Calculated properties

Within anisotropic Eliashberg theory in r2SCAN, cubic Bi3Th [Pm-3m, no. 221] is found to have a superconducting transition temperature from anisotropic Eliashberg theory with the r2SCAN functional of 3.0 K. rhombohedral HN4Ti5 [R-3m, no. 166] was studied in anisotropic Eliashberg theory in r2SCAN, where its superconducting transition temperature from anisotropic Eliashberg theory with the r2SCAN functional equals 19.6 K. tetragonal Ca2H5Rh2 [P4/mmm, no. 123] was studied in anisotropic Eliashberg theory in r2SCAN, where its superconducting transition temperature from anisotropic Eliashberg theory with the r2SCAN functional equals 0.0 K. Within anisotropic Eliashberg theory in r2SCAN, delta-AuSn [P63/mmc] is found to have a superconducting transition temperature from anisotropic Eliashberg theory with the r2SCAN functional of 0.8 K. Experiment gives it a superconducting temperature of 1.25 K (B8_1). Within anisotropic Eliashberg theory in r2SCAN, 312 MAX phase C2GeTi3 is found to have a superconducting transition temperature from anisotropic Eliashberg theory with the r2SCAN functional of 0.0 K. Zr4Tc3Pt [Im-3m] was studied in anisotropic Eliashberg theory in r2SCAN, where its superconducting transition temperature from anisotropic Eliashberg theory with the r2SCAN functional equals 0.0 K. Nb2W [Cmme] was studied in anisotropic Eliashberg theory in r2SCAN, where its superconducting transition temperature from anisotropic Eliashberg theory with the r2SCAN functional equals 10.0 K. Within anisotropic Eliashberg theory in r2SCAN, tetragonal CoNb4Si [P4/mcc, no. 124] is found to have a superconducting transition temperature from anisotropic Eliashberg theory with the r2SCAN functional of 6.4 K. As measured, it has a superconducting temperature of 6 K. Within anisotropic Eliashberg theory in r2SCAN, hexagonal As2CaHfPt2 [P63/mmc, no. 194] is found to have a superconducting transition temperature from anisotropic Eliashberg theory with the r2SCAN functional of 0.7 K. Within anisotropic Eliashberg theory in r2SCAN, hexagonal Be5Ca4NaSi5 [P-6m2, no. 187] is found to have a superconducting transition temperature from anisotropic Eliashberg theory with the r2SCAN functional of 2.1 K. cubic GaLa3 [Pm-3m, no. 221] was studied in anisotropic Eliashberg theory in r2SCAN, where its superconducting transition temperature from anisotropic Eliashberg theory with the r2SCAN functional equals 16.1 K. As measured, it has a superconducting temperature of 5.84 K (Cu3Au type). La2HgH2 [I4/mmm] was studied in anisotropic Eliashberg theory in r2SCAN, where its superconducting transition temperature from anisotropic Eliashberg theory with the r2SCAN functional equals 1.0 K. Ba4NiPtAu2 [Pmm2] was studied in anisotropic Eliashberg theory in r2SCAN, where its superconducting transition temperature from anisotropic Eliashberg theory with the r2SCAN functional equals 0.0 K. Within anisotropic Eliashberg theory in r2SCAN, trigonal Ac3Ir [P-3m1, no. 164] is found to have a superconducting transition temperature from anisotropic Eliashberg theory with the r2SCAN functional of 2.1 K. Within anisotropic Eliashberg theory in r2SCAN, tetragonal BeCu3P2 [P-4m2, no. 115] is found to have a superconducting transition temperature from anisotropic Eliashberg theory with the r2SCAN functional of 0.4 K. Within anisotropic Eliashberg theory in r2SCAN, tetragonal CaHPd [P4/mmm, no. 123] is found to have a superconducting transition temperature from anisotropic Eliashberg theory with the r2SCAN functional of 0.8 K. Within anisotropic Eliashberg theory in r2SCAN, Zr5Ge3 [P63/mcm] is found to have a superconducting transition temperature from anisotropic Eliashberg theory with the r2SCAN functional of 0.0 K. Within anisotropic Eliashberg theory in r2SCAN, cubic Ca4H12Rh3 [Im-3m, no. 229] is found to have a superconducting transition temperature from anisotropic Eliashberg theory with the r2SCAN functional of 0.0 K. Within anisotropic Eliashberg theory in r2SCAN, tetragonal Be2Rh3 [I4/mmm, no. 139] is found to have a superconducting transition temperature from anisotropic Eliashberg theory with the r2SCAN functional of 2.5 K. D019 Al3Y was studied in anisotropic Eliashberg theory in r2SCAN, where its superconducting transition temperature from anisotropic Eliashberg theory with the r2SCAN functional equals 0.0 K. orthorhombic BiPtSr [Pnma, no. 62] was studied in anisotropic Eliashberg theory in r2SCAN, where its superconducting transition temperature from anisotropic Eliashberg theory with the r2SCAN functional equals 0.4 K. tetragonal Ga4Ti2Zr [I4/mmm, no. 139] was studied in anisotropic Eliashberg theory in r2SCAN, where its superconducting transition temperature from anisotropic Eliashberg theory with the r2SCAN functional equals 0.7 K. tetragonal HgPd3 [I4/mmm, no. 139] was studied in anisotropic Eliashberg theory in r2SCAN, where its superconducting transition temperature from anisotropic Eliashberg theory with the r2SCAN functional equals 0.0 K. Within anisotropic Eliashberg theory in r2SCAN, Ti3Te [Pm-3m] is found to have a superconducting transition temperature from anisotropic Eliashberg theory with the r2SCAN functional of 9.0 K. tetragonal B2C2Y [P4/mbm, no. 127] was studied in anisotropic Eliashberg theory in r2SCAN, where its superconducting transition temperature from anisotropic Eliashberg theory with the r2SCAN functional equals 2.8 K. In the lab, it shows a superconducting temperature of 1 K (by heat capacity, on a textured polycrystal). Within anisotropic Eliashberg theory in r2SCAN, cubic H2Mo [Fm-3m, no. 225] is found to have a superconducting transition temperature from anisotropic Eliashberg theory with the r2SCAN functional of 12.6 K. Within anisotropic Eliashberg theory in r2SCAN, tetragonal Ag4CdLi2Ti3 [P4/mmm, no. 123] is found to have a superconducting transition temperature from anisotropic Eliashberg theory with the r2SCAN functional of 1.2 K. tetragonal Au2Y [I4/mmm, no. 139] was studied in anisotropic Eliashberg theory in r2SCAN, where its superconducting transition temperature from anisotropic Eliashberg theory with the r2SCAN functional equals 0.0 K. Within anisotropic Eliashberg theory in r2SCAN, tetragonal Nb3SeZr2 [P4/nmm, no. 129] is found to have a superconducting transition temperature from anisotropic Eliashberg theory with the r2SCAN functional of 12.5 K. Be2AlB4 [Immm] was studied in anisotropic Eliashberg theory in r2SCAN, where its superconducting transition temperature from anisotropic Eliashberg theory with the r2SCAN functional equals 4.7 K. hexagonal NiSbSr [P-6m2, no. 187] was studied in anisotropic Eliashberg theory in r2SCAN, where its superconducting transition temperature from anisotropic Eliashberg theory with the r2SCAN functional equals 0.0 K. Within anisotropic Eliashberg theory in r2SCAN, Nb2Se [P4/nmm] is found to have a superconducting transition temperature from anisotropic Eliashberg theory with the r2SCAN functional of 7.5 K.